Formula  Space group  Case  Functional  Remark  Result  experimental value
TaNb3S4Se4  P3m1  neutral S interstitial, 36-atom cell, from the pure elements  r²SCAN+D3(BJ)-ATM  doubtful: it includes the strain energy of another functional's geometry  E_form 1.78 eV  -
rhombohedral HfSiC2  R3m, rhombohedral  -  GGA-PBE  -  formation energy per atom -0.02 eV atom⁻¹  -
Co2NiSi6  I4/mmm  (100) surface, 7.5 Å film  SevenNet-l3i5 (machine-learned potential)  doubtful: the cell's symmetry or starting geometry may have kept it from a lower structure  specific surface energy 1.49 J m⁻²  -
rutile NiF2  P42/mnm  neutral Ni vacancy, 24-atom cell  vdW-DF-cx  doubtful: the moment doesn't fit the electron count, so bands are partly filled on this k-mesh  calculated maximum gap around the Fermi energy 0.932 eV; calculated energy separation between the highest filled and lowest empty states 0.000 eV  undoped NiF2 (P42/mnm): band gap = 9.0 eV
tetragonal Nb2WCrN2  P4mm, tetragonal  -  PET-OMat-S (machine-learned potential)  -  bulk modulus 285 GPa  -
A-type Lu2O3  P-3m1  (0001) surface, 17.3 Å film  GGA-PBE  -  electron affinity 2.67 eV  Lu2O3 (Ia-3): electron affinity = 2 eV
AlNbO4  Pbcn  (010) surface, 16.9 Å film  r2SCAN meta-GGA  -  mean NN distance 1.848 Å; slab thickness d between the centres of the outermost atoms 15.73 Å; minimum distance between any two atoms 1.764 Å  -
rhombohedral ordered MgSi0.5Ge0.5O3  R3, rhombohedral  -  RPBE+D3  doubtful: it includes the strain energy of another functional's geometry  formation energy per atom -2.29 eV atom⁻¹  -
(010)-oriented monoclinic PtPdSe2S2 surface  P2_1/c, monoclinic  slab thickness = 11.1 Å  GGA-PBE  doubtful: it includes the strain energy of another functional's geometry  specific surface energy 0.66 J m⁻²  -
(100)-oriented orthorhombic ordered Ga0.8Al0.2P surface  Imm2, orthorhombic  slab thickness = 7.8 Å  GGA-PBE  -  specific surface energy 0.78 J m⁻²  -
trigonal MoSSe  P-3m1, trigonal  isolated sheet, 1L  r²SCAN+rVV10  doubtful  IP 5.48 eV  -
InP  -  -  WC  -  harmonic mean of the directional hole effective masses 0.105 m0  hole mass = 0.64 m_e (density-of-states)
trigonal CdHgZnS3  P3m1, trigonal  Mn_Zn, biaxially strained by +2% in the ordered crystal's own (0001) plane, 1 out of 4  optB88-vdW  -  total magnetic moment per cell 5 μ_B; highest spin magnetic moment among all atomic sites 4.520 μ_B  -
β-RuP4  P-1, triclinic  Si_P (site 5 of 6), 4.17% Si doping  DFT-LDA  doubtful: the k-points may have missed a band edge, or a crossing of bands  calculated maximum gap around the Fermi energy 1.085 eV  undoped RuP4 (h, triclinic, P-1): band gap = 0.64 eV (powder, 400 to 550 K, thermal gap, twice the resistivity activation energy, resistivity vs temperature)
trigonal CdZn5S5Se  P3m1, trigonal  neutral V_Zn (site 1 of 5), 36-atom host supercell  GGA-PBE  -  average nearest-neighbor outward relaxation at the defect site -0.032 Å; maximum atomic displacement in the host lattice 0.201 Å  -
Cd3Mg4ZnS5Se3  Cm  -  PET-MAD-S 1.6 (machine-learned potential)  -  formation energy per atom -1.22 eV atom⁻¹  -
B1 VC  -  -  r2SCAN meta-GGA  -  N(E) within ~0.4 eV of E_F 0.532 states/eV per atom  -
(0001)-oriented rhombohedral Fe2O3 surface  R-3c, rhombohedral  slab thickness = 6.6 Å  GGA-PBEsol  -  specific surface energy 1.45 J m⁻²  Fe2O3 (haematite, R-3c): mean surface energy = 1.357 J/m² (surface free energy in vacuo)
monoclinic ordered In0.75Ga0.25Te  Pm, monoclinic  isolated sheet, 1L  PBEsol+D3(BJ)  doubtful  electron affinity 4.11 eV  -
orthorhombic CdAs  Pbca, orthorhombic  -  GGA-PBE  -  length of lattice vector a 6.098 Å; lattice constant b 7.919 Å; c-axis lattice parameter 8.160 Å; mass density 6.316 g/cm³; mean NN distance 2.576 Å; minimum distance between any two atoms 2.479 Å  a = 5.993, b = 7.819, c = 8.011 Å (powder, X-ray diffraction, on the paper's own axes), density = 6.63 g/cm³ (orthorhombic)
rhombohedral ZnSnBr6  R3, rhombohedral  -  PET-OMAD-S+D3(BJ) (machine-learned potential)  -  second-order elastic constant C44 7.73 GPa; Hill-averaged Poisson ratio 0.255  -
ZrNiSi2  Pmn21  (100) surface, 7.7 Å film  GGA-PBEsol  -  N(E) within ~0.2 eV of E_F 0.355 states/eV per atom  -
monoclinic HfSi5C6  Pm, monoclinic  -  GGA-PBE  -  length of lattice vector a 5.494 Å; lattice constant b 3.166 Å; c-axis lattice parameter 7.855 Å  -
(001)-oriented monoclinic AuTeI surface  P2_1/c, monoclinic  slab thickness = 10.7 Å  GGA-PBE  -  electron affinity 4.70 eV  -
TiTaAl4  Amm2  Pb substituting for Al (site 2 of 4), 1 in 24  GGA-PBE  -  N(E) within ~0.4 eV of E_F 0.448 states/eV per atom  -
rhombohedral BaSnF6  R-3, rhombohedral  Bi_Sn, 1/4 substitution  SevenNet-l3i5+D3(BJ) (machine-learned potential)  doubtful: it relaxed to a cell whose proportions differ from the given one's by over 8%  substitutional energy 2.37 eV  -
Sb2SeTe2  R-3m  sheet, 2 layers  HSE06 hybrid DFT  -  electron affinity 4.67 eV  -
paratellurite (TeO2)  -  (001) surface plane, slab thickness = 9.3 Å  GGA-PBEsol  -  IP 5.28 eV  -
rock-salt ScN  Fm-3m  (001) surface, 9.0 Å film  PET-MAD-S 1.6 (machine-learned potential)  -  specific surface energy 1.47 J m⁻²  -
monoclinic Zr2Ti3MoN6  Cm, monoclinic  -  PET-OMat-S (machine-learned potential)  -  Debye temperature from elastic constants 659.8 K  -
In2SbBi  -  Si_Bi (site 2 of 3) in a sheet, 1/6 substitution  PET-OMat-S (machine-learned potential)  -  substitutional energy 1.24 eV  -
hexagonal MoSeTe  P6_3mc, hexagonal  -  rev-vdW-DF2  -  conduction-band effective mass 0.53 m0  -